Calculated properties

According to PET-OMat-S (machine-learned potential), HfTi3Si2Ge2 (space group Pmmm) has a ΔHf of -0.47 eV/atom.
At the HSE06@PBE level, BaSrNBr (space group R3m) ([0001] axis strained uniaxially by +2.4%) shows a computed Eg of 2.67 eV.
According to MACE-MPA-0 (machine-learned potential), BiSbAs2O10 (space group P-1) (+2% biaxial strain in the (100) plane) has an elastic strain energy of 4.462 meV atom⁻¹ and a mean biaxial stress (tension positive) of 2.362 GPa.
According to LAK, WTi3Si4 (space group Pmm2) (at 8 GPa) has a cell volume per atom of 14.3 Å³/atom.
At the r2SCAN level, Al3GaO6 (space group Cm) (-4.5% biaxial strain in the (010) plane, other dimensions held) shows an effective mass of electrons of 0.39 m_e.
According to HSE06@PBE, InGa2Al3N6 (space group P3m1) ([0001] axis strained uniaxially by -1%) has a computed Eg (direct) of 2.421 eV.
At the HSE06 level, Tl2Cd2Cl3I3 (space group P-4m2) shows a computed Eg (direct) of 2.376 eV.
According to revPBE+SOC, a 2D sheet of indium monotelluride (InTe) (uniaxial strain εyy = +1%, y in-plane and ⊥ shortest lattice vector) has an ionization potential (IP) of 5.18 eV.
According to PET-MAD-S 1.6 (machine-learned potential), TaWRu3Co3 (space group P4mm) (-1.5% biaxial strain parallel to (001)) has a cell volume per atom of 12.8 Å³/atom.
According to PBEsol, ordered Cd0.5Zn0.5Se (space group P3m1) has a cell volume per atom of 25.2 Å³/atom.
At the SevenNet-0 (machine-learned potential) level, Fe2CoPt (space group P-6m2) shows a bulk elastic modulus of 265 GPa.
At the PBE level, BiGaN2 (space group P4/mmm) shows a DOS within ~0.2 eV of EF of 0.262 states/eV per atom and a mean magnitude of the group velocity on the Fermi surface of 7.723 10⁵ m/s.
According to PBE, NaBi2NbO6 (space group P4mm) has a cell volume per atom of 15.1 Å³/atom.
According to revTPSS, rock-salt niobium mononitride has a cell volume per atom of 11.0 Å³/atom. In experiments on it, the volume is 10.50 Å³/atom (diffraction).
According to rVV10, β-magnesium dichloride (space group P-3m1) (+1% biaxial strain parallel to (0001)) has a computed Eg of 4.96 eV. When unstrained MgCl2 (R-3m) is measured, the band gap is 9.2 eV.
According to PW91, Li2NiIn (space group F-43m) has an elastic tensor component C44 of 46.98 GPa, a ν (Hill average) of 0.311, an isotropic aggregate VP of 4.326 km s⁻¹, an isotropic aggregate VS of 2.265 km s⁻¹ and an elastic Debye temperature θD of 305.8 K.
At the r2SCAN level, TaMo3C4 (space group Pm-3m) shows a DOS within ~0.2 eV of EF of 0.517 states/eV per atom, a Voigt–Reuss–Hill shear modulus of 183.8 GPa, a Hill Young's modulus EH of 468.4 GPa, an elastic tensor component C11 of 684.6 GPa, an elastic tensor component C12 of 177.2 GPa and an elastic tensor component C44 of 147.8 GPa.
At the LDA level, BN (space group Fmm2) (+2.4% uniaxial strain along [100], other dimensions held) shows a direction-averaged hole mass mh (harmonic mean) of 0.916 m_e, an elastic strain energy of 13.66 meV atom⁻¹ and a uniaxial stress (tension positive) of 20.20 GPa.
According to LDA, a sheet of In4N3Cl3 has an effective mass of electrons of 0.17 m_e.
According to PBE, half-Heusler yttrium palladium bismuthide (uniaxial [110] strain of +3%, laterally clamped) has a mean distance to the closest neighbouring atom of 2.918 Å, a distance from bismuth to the closest atom in its first coordination shell of 2.918 Å and a longest Bi–neighbour distance in the first coordination sphere of 2.961 Å.
According to PBEsol, In7P6As (space group R3m) (+1.6% biaxial strain parallel to (0001)) (remark: doubtful: the gap is so narrow that the bands may be inverted) has an effective mass of electrons of 0.02 m_e.
According to HSE06@PBE, ordered W0.5Mo0.5O3 (space group P21) (applied [100]–[010] shear of +1.12%) has a computed Eg (direct) of 2.949 eV.
According to PBE, CaHfAg7Hg3 (space group Pm) has a cell volume per atom of 20.4 Å³/atom.
At the PBE+D4 level, B3N2P (space group Amm2) (remark: doubtful) shows a direction-averaged hole mass mh (harmonic mean) of 0.258 m_e.
At the PBEsol level, CdLaScO4 (space group I4mm) shows a cell volume per atom of 14.2 Å³/atom.
At the PBE level, L12 Ni3Ge (8 GPa) (remark: doubtful) shows a DOS within ~0.2 eV of EF of 0.463 states/eV per atom.
At the PBEsol level, PtNi3SiGe3 (space group Pm) (-2.4% biaxial strain parallel to (001)) shows a cell volume per atom of 13.3 Å³/atom.
At the PBEsol level, ScGe2NbO6 (space group Amm2) (-2% biaxial strain parallel to (001)) shows a computed Eg of 2.83 eV.
According to PBEsol, TiNi3GeSi3 (space group Pm) has a cell volume per atom of 13.0 Å³/atom.
According to PBEsol, ordered Hf0.5Ti0.5 (space group R-3m) has a density of 9.761 g cm⁻³, a mean distance to the closest neighbouring atom of 2.993 Å, an a-axis length of 3.024 Å, a c lattice constant of 14.58 Å and a minimum distance from Ti to any other atom of 2.993 Å.
According to PBE+U, Rb3V3O8 (space group P-3m1) has a ΔHf of -2.41 eV/atom.
At the PBE level, SmSbTe (space group P4/nmm) (+1% biaxial strain parallel to (110)) shows a net magnetization of 1.80 μ_B/atom.